Simulation summary

According to r2SCAN, a sheet of BiOBr (on the lattice of BiOCl) has an electron affinity of 4.6 eV. At the r2SCAN level, cubic SrNbO3 (+1% (001) biaxial strain) shows a ρ of 5.682 g cm⁻³, a mean nearest-neighbour distance of 2.191 Å, a shortest O nearest-neighbour distance of 2.007 Å, a maximum first-shell O–neighbour separation r_max of 2.040 Å and an out-of-plane strain ε_⊥ for the (001) orientation of -0.617 %. According to SevenNet-0 (machine-learned potential), trigonal ZnMoN2 (P3m1) has a formation enthalpy of 0.1 eV atom⁻¹. According to PBEsol, MgCo2BiO6 (R3) (-2% biaxial strain in the (0001) plane) has an atomic volume of 10 Å^3/atom. At the r2SCAN level, orthorhombic cobalt digermanide (CoGe2) (Cmce) shows a mean density of states in a window of roughly ±0.4 eV centred on E_F of 0.390 states/eV per atom, a G_H of 77.08 GPa, a Hill-averaged Young's modulus of 196.4 GPa, a polycrystalline Poisson's ratio ν (Hill average) of 0.274, a longitudinal sound velocity v_l (polycrystalline) of 5.564 km/s and an aggregate shear-wave velocity V_S of 3.103 km/s. At the r2SCAN0 level, orthorhombic Rb3ReO4 (Imm2) (+1.2% axial strain in the [001] direction) shows a calculated bandgap of 4.1 eV. At the HSE06 level, rhombohedral Pb4SrTe5 (R-3m) shows a calculated bandgap of 1.5 eV. At the PBEsol level, rhombohedral Hf3ZrO8 (R-3m) shows a CBM effective mass of 1.02 m₀. According to optB88-vdW, Co3Pt5 (Pmm2) has a mean density of states in a window of roughly ±0.2 eV centred on E_F of 1.153 states/eV per atom, a spin polarization P close to the Fermi level of -40.34 % and a maximum spin magnetic moment on a single atom of 1.896 μ_B. At the PET-OMat-S+D3(BJ) (machine-learned potential) level, triclinic silicon dioxide (SiO2) (P1) (-1% axial strain in the [100] direction) shows an atomic volume of 17 Å^3/atom. In experiments on unstrained SiO2 (P1), the volume is 14.74 Å³/atom (diffraction). At the r2SCAN level, BaGa2Se2Te2 (Cccm) shows a CBM effective mass of 0.35 m₀. At the r2SCAN+D3(BJ) level, monoclinic mercurous sulphate (Hg2SO4) (P2/c) (+1.2% (001) biaxial strain) shows a unit-cell parameter a of 6.411 Å, a cell length b of 4.446 Å, a cell parameter along the c axis of 8.234 Å, a ρ of 7.039 g cm⁻³, a mean nearest-neighbour distance of 1.693 Å and a shortest Hg nearest-neighbour distance of 2.230 Å. Experimentally, Hg2SO4 (P2/c) has a = 6.28, b = 4.427, c = 8.367 Å (X-ray diffraction, on the paper's own axes).